First-principles data

Crystal	Symmetry	Case	Method	Remark	Result	expt.
ε-InSe	-	-	HSE06+D3(BJ)	-	computed largest gap near EF 1.169 eV; computed ε(lowest unoccupied) − ε(highest occupied) 1.169 eV	band gap = 1.31 eV (4 K, near-band-edge photoluminescence peak)
Li2B2S5	Cmcm	Ge_B, 1/8 substitution	r2SCANh	-	computed largest gap near EF 1.437 eV; computed ε(lowest unoccupied) − ε(highest occupied) 1.437 eV; total spin moment ms of the cell 1 μ_B; max. atomic spin moment ms 0.259 μ_B	-
α′-Ga2S3	Cc	-	HSE06	-	computed largest gap near EF 2.952 eV; computed ε(lowest unoccupied) − ε(highest occupied) 2.952 eV	band gap = 3.4 eV
Hf2SnGeO8	Pm	-	HSE12s	-	computed largest gap near EF 4.571 eV; computed ε(lowest unoccupied) − ε(highest occupied) 4.571 eV	-
Ag2ZnSiO4	Pc	Ni_Si, 1/4 substitution	Hartree-Fock	doubtful	computed largest gap near EF 9.116 eV	-
SrGeOSe2	P2_12_12_1	-	r²SCAN	-	computed largest gap near EF 2.905 eV; computed ε(lowest unoccupied) − ε(highest occupied) 2.905 eV	band gap = 3.16 eV (orthorhombic)
alpha-Ga4GeO8	C2/m	-	HISS	-	computed largest gap near EF 5.638 eV; computed ε(lowest unoccupied) − ε(highest occupied) 5.638 eV	-
As2Se5	Fdd2	-	GW (G0W0@r2SCAN)	-	computed largest gap near EF 3.138 eV; computed ε(lowest unoccupied) − ε(highest occupied) 3.138 eV	-
8H-ZnS	-	W_Zn (site 4 of 4), 1/24 substitution	r2SCAN+D3(BJ)	-	computed largest gap near EF 1.801 eV; computed ε(lowest unoccupied) − ε(highest occupied) 0.387 eV	undoped ZnS (8H, P63mc): band gap = 3.83 eV
Gd3BiO7	Cmcm	neutral V_O (site 1 of 4), 44 atoms/cell	DD-RSH-CAM	-	computed largest gap near EF 2.303 eV; computed ε(lowest unoccupied) − ε(highest occupied) 2.303 eV; total spin moment ms of the cell 84 μ_B; max. atomic spin moment ms 6.988 μ_B	-
Ti2HgCl4	P-1	-	HSE06+D3(BJ)	-	computed largest gap near EF 0.617 eV; computed ε(lowest unoccupied) − ε(highest occupied) 0.617 eV	-
KNa4I5	Immm	-	DD-RSH-CAM	-	computed largest gap near EF 5.999 eV; computed ε(lowest unoccupied) − ε(highest occupied) 5.999 eV	-
ZnO	R3m	neutral V_Zn (site 1 of 4), 32 atoms/cell	DSH	doubtful	computed largest gap near EF 1.655 eV	undoped ZnO (P63mc): band gap = 3.35 eV (300 K)
Al5P4Sb	Cm	neutral V_P (site 3 of 4), 50 atoms/cell	HSE06	-	computed largest gap near EF 0.633 eV; computed ε(lowest unoccupied) − ε(highest occupied) 0.633 eV; max. atomic spin moment ms 0.119 μ_B	-
AuGaSe2	P4_2/m	As_Se, 1/16 substitution	HISS	doubtful	computed largest gap near EF 1.842 eV	-
In5AlP5Sb	P3m1	neutral Al vacancy, 48-atom cell	HSE06	doubtful: the moment doesn't fit the electron count, so bands are partly filled on this k-mesh	computed largest gap near EF 0.244 eV; computed ε(lowest unoccupied) − ε(highest occupied) 0.000 eV; total spin moment ms of the cell 2 μ_B; max. atomic spin moment ms 0.382 μ_B	-
In7Te10	R32	Al substituting for Te (site 3 of 5), 1 in 20	GW (G0W0@r2SCAN)	-	computed largest gap near EF 1.142 eV; computed ε(lowest unoccupied) − ε(highest occupied) 1.142 eV	-
Tl2Au4S3	Pmmn	-	PBEsol	-	computed largest gap near EF 0.930 eV; computed ε(lowest unoccupied) − ε(highest occupied) 0.930 eV	Tl2Au4S3 (phase not stated): band gap = 1.63 eV (direct)
Na2AgSbBr6	R3	neutral Na_i, 30 atoms/cell	HSE06	doubtful: the run may have ended in a false, metastable or unconverged electronic or spin state	computed largest gap near EF 2.609 eV	-
In3GaSe2S2	Pm	neutral In_Ga (next to 1 In and 3 S), 32 atoms/cell	r2SCANh	-	computed largest gap near EF 1.600 eV; computed ε(lowest unoccupied) − ε(highest occupied) 1.600 eV	-
Bi2S3O12	C2/c	-	r2SCAN+D3(BJ)-ATM	-	computed largest gap near EF 5.048 eV; computed ε(lowest unoccupied) − ε(highest occupied) 5.048 eV	-
Al7P6Sb	R3	Ge_P (site 2 of 2), 1/24 substitution	r²SCAN	-	computed largest gap near EF 1.309 eV; computed ε(lowest unoccupied) − ε(highest occupied) 0.000 eV	-
Ba4Hf3O10	I4/mmm	Pb_Ba (9-fold site), 1/8 substitution	HSE06	-	computed largest gap near EF 4.489 eV; computed ε(lowest unoccupied) − ε(highest occupied) 4.489 eV	-
BaMnS2O8	R-3	-	HISS	-	computed largest gap near EF 7.367 eV; computed ε(lowest unoccupied) − ε(highest occupied) 7.367 eV; max. atomic spin moment ms 4.519 μ_B	-
ilmenite-type CaSnO3	-	Sr_Ca, 1/6 substitution	r²SCAN	-	computed largest gap near EF 3.653 eV; computed ε(lowest unoccupied) − ε(highest occupied) 3.653 eV	undoped CaSnO3 (R-3): band gap = 4.4 eV (powder, optical absorption)
YFBr2	-	sheet	HSE06	-	computed largest gap near EF 5.031 eV; computed ε(lowest unoccupied) − ε(highest occupied) 5.031 eV	-
Na3Ca3AlP4	P6_3mc	neutral P_i, 44 atoms/cell	HSE06	doubtful	computed largest gap near EF 0.722 eV	-
wolframite-type InVO4	P2/c	-	DD-RSH-CAM	-	computed largest gap near EF 4.105 eV; computed ε(lowest unoccupied) − ε(highest occupied) 4.105 eV	-
double perovskite AlO6Sr2Ta	Fm-3m	Bi substituting for Al, on 1 of 4 sublattice sites	HSE06	-	computed largest gap near EF 3.486 eV; computed ε(lowest unoccupied) − ε(highest occupied) 3.486 eV	-
Ga8PAs4Sb3	Cm	-	HISS	-	computed largest gap near EF 1.010 eV; computed ε(lowest unoccupied) − ε(highest occupied) 1.010 eV	-
Cs4FeO3	P-1	neutral V_Cs (site 4 of 4), 32 atoms/cell	r2SCAN+rVV10	-	computed largest gap near EF 0.611 eV; computed ε(lowest unoccupied) − ε(highest occupied) 0.611 eV	-
VAl4O7	Cmcm	neutral Vac_V, 48 atoms/cell	r2SCAN+D3(BJ)	-	computed largest gap near EF 1.101 eV; computed ε(lowest unoccupied) − ε(highest occupied) 0.042 eV	-